Calculated properties

tetragonal ZrHf₃O₈ (P4̄m2, tetragonal), -3% biaxial strain in the (110) plane, other dimensions held
functional: HSE06@PBE
calculated lowest direct band-gap energy E_dir: 6.308 eV

K2NaGeOF5 (I4mm), +2.25% biaxial strain in the (110) plane
functional: HSEsol
calculated lowest direct band-gap energy E_dir: 5.197 eV

orthorhombic Ti₂I₅Br (Amm2, orthorhombic), +3% biaxial strain in the (001) plane, other dimensions held
functional: DFT (r2SCAN)
calculated lowest direct band-gap energy E_dir: 0.539 eV

C7H4BrNS (P21), at 4.5 GPa
functional: GW (G0W0 from PBEsol)
calculated lowest direct band-gap energy E_dir: 3.625 eV

orthorhombic Pb₂Cs₄Cl₄IBr₃ (Amm2, orthorhombic)
functional: vdW-DF-C09
calculated lowest direct band-gap energy E_dir: 2.494 eV

orthorhombic Ag₂Ba₂O₂Se (Immm, orthorhombic)
functional: M08-SO
calculated lowest direct band-gap energy E_dir: 2.760 eV

GaB3N2P2, sheet, +1% uniaxial strain in its plane, at right angles to a shortest lattice vector
functional: hybrid DFT (HSE06)
calculated lowest direct band-gap energy E_dir: 3.102 eV
E_strain: 1.322 meV/atom
2D uniaxial stress σ (positive in tension): 2.158 N/m

tetragonal NiRb₂H₄ (I4/mmm, tetragonal)
functional: SCAN
calculated lowest direct band-gap energy E_dir: 1.600 eV

rhombohedral Al₄InN₂P₃ (R3m, rhombohedral), +2% biaxial strain in the (0001) plane
functional: GW (G0W0 from r2SCAN)
calculated lowest direct band-gap energy E_dir: 1.015 eV

rhombohedral VAuF₆ (R3̄, rhombohedral), +3% uniaxial strain along [0001], other dimensions held
functional: hybrid DFT (HSE06)
calculated lowest direct band-gap energy E_dir: 2.056 eV
E_strain: -0.455 meV/atom
stress along the uniaxial loading direction (positive for tension): 0.349 GPa

rhombohedral HfPbS₃ (R3̄, rhombohedral), +2.25% shear strain between [11-20] and [0001]
functional: hybrid DFT (HSE06)
calculated lowest direct band-gap energy E_dir: 2.468 eV
E_strain: 0.843 meV/atom
shearing stress (τ): 0.475 GPa

cubic krypton (Fm3̄m, cubic), at 1.5 GPa
functional: B3LYP
calculated lowest direct band-gap energy E_dir: 9.007 eV
expt.: Kr (solid, Fm-3m) at ambient pressure: band gap 11.6 eV (single crystal)

wurtzite GaP (P63mc), +1.5% shear strain between [1-100] and [0001]
functional: B1WC
calculated lowest direct band-gap energy E_dir: 2.189 eV
expt.: GaP (wurtzite, P63mc): band gap 2.13 eV (nanostructure, 4 K)

rutile germanium(IV) oxide (P4₂/mnm, tetragonal)
functional: B3PW91
calculated lowest direct band-gap energy E_dir: 3.473 eV
expt.: band gap 4.68 eV (rutile, 10 K, optical absorption)

Rb2KNaCu2Sb2 (Pm), on the lattice of Rb2KNaCu2As2
functional: hybrid DFT (HSE06)
calculated lowest direct band-gap energy E_dir: 1.946 eV

SnSi4O9 (C2), at 3 GPa
functional: evGW0@r2SCAN
calculated lowest direct band-gap energy E_dir: 5.586 eV

monoclinic Be₃Cd₅S₇Te (Cm, monoclinic)
functional: GW (G0W0 from r2SCAN)
calculated lowest direct band-gap energy E_dir: 2.596 eV
median energy of optical transitions: 7.120 eV

21R-carborundum, -3% uniaxial strain along [1-100]
functional: DFT (r2SCAN)
calculated lowest direct band-gap energy E_dir: 3.303 eV
expt.: unstrained SiC (3C, F-43m): smallest direct gap 6.0 eV (298 K)

orthorhombic elemental selenium (C222₁, orthorhombic)
functional: QSGW
calculated lowest direct band-gap energy E_dir: 2.359 eV
expt.: Se (P3221): smallest direct gap 1.95 eV (at an unstated temperature)

monoclinic Zr₂Hf₂Se₇Te (Pm, monoclinic), -1.5% uniaxial strain along [100]
functional: r2SCAN+D3(BJ)
remark: doubtful: the gap is so narrow that the bands may be crossed or inverted
calculated lowest direct band-gap energy E_dir: 0.182 eV

orthorhombic divanadium pentoxide (Pnma, orthorhombic)
functional: LC-ωPBE
calculated lowest direct band-gap energy E_dir: 9.199 eV
median energy of optical transitions: 13.37 eV
expt.: V2O5 (Pmmn): smallest direct gap 2.3 eV (powder, diffuse reflectance)

rhombohedral Ag₃Na₃As₂ (R3̄m, rhombohedral)
functional: hybrid DFT (HSE06)
calculated lowest direct band-gap energy E_dir: 1.105 eV

triclinic C₄H₅BrN₂O (P1̄, triclinic), -3% biaxial strain in the (001) plane, other dimensions held
functional: r2SCANh
calculated lowest direct band-gap energy E_dir: 4.926 eV

NaBiTi2O6 (R3), +2.4% biaxial strain in the (0001) plane
functional: DFT (r2SCAN)
calculated lowest direct band-gap energy E_dir: 3.084 eV
expt.: unstrained NaBiTi2O6 (alloy, R3c): band gap 3.26 eV (diffuse reflectance)

C16H11ClO (P1)
functional: PBE0-1/3
calculated lowest direct band-gap energy E_dir: 4.329 eV

monoclinic NbBi₂RbSe₆ (C2/m, monoclinic)
functional: hybrid DFT (HSE06)
calculated lowest direct band-gap energy E_dir: 0.687 eV

tetragonal AlAuS₂ (P4₂/m, tetragonal)
functional: hybrid DFT (HSE06)
calculated lowest direct band-gap energy E_dir: 4.828 eV
arithmetic mean of the Voigt and Reuss shear moduli: 5.96 GPa
VRH Young's modulus: 14.38 GPa
single-crystal elastic constant C11: 13.78 GPa
single-crystal elastic constant C12: -3.56 GPa
single-crystal elastic constant C13: 4.77 GPa

rhombohedral HfIn₂MgO₆ (R3̄, rhombohedral), -1.5% uniaxial strain along [1-100], other dimensions held
functional: DFT (r2SCAN)
calculated lowest direct band-gap energy E_dir: 3.285 eV

rhombohedral Be₄KAs₂P (R3̄m, rhombohedral), on the lattice of RbBe4As2P
functional: hybrid DFT (HSE06)
calculated lowest direct band-gap energy E_dir: 1.514 eV

SiH8 (I-4m2)
functional: DD-RSH-CAM
calculated lowest direct band-gap energy E_dir: 11.70 eV

tetragonal LuLiO₂ (I4₁/amd, tetragonal)
functional: LDA (VWN)
calculated lowest direct band-gap energy E_dir: 3.800 eV

rhombohedral Al₇PAs₂Sb₄ (R3m, rhombohedral)
functional: GW (G0W0 from r2SCAN)
calculated lowest direct band-gap energy E_dir: 1.340 eV